DFT results

At the HISS level, radium on the lanthanum site in a sheet of LaTlI (1 in 8) shows a theoretical E_LUMO − E_HOMO of 0.000 eV.
At the DFT (r2SCAN) level, triclinic Zn3Cd3B2P2O14 (P1) shows a theoretical band gap Eg of 3.27 eV.
At the DFT-PBEsol level, lithium on the gallium site in B2 CoGa (1 in 16) shows a density of states N(E) averaged over approximately EF ± 0.4 eV of 0.510 states/eV per atom.
At the HSEsol level, orthorhombic gadolinium(III) fluoride shows a magnetic moment of 1.75 μB per atom. Measurements on it find a saturation moment per atom of 1.75 μB (powder, 2 K, VSM magnetometry).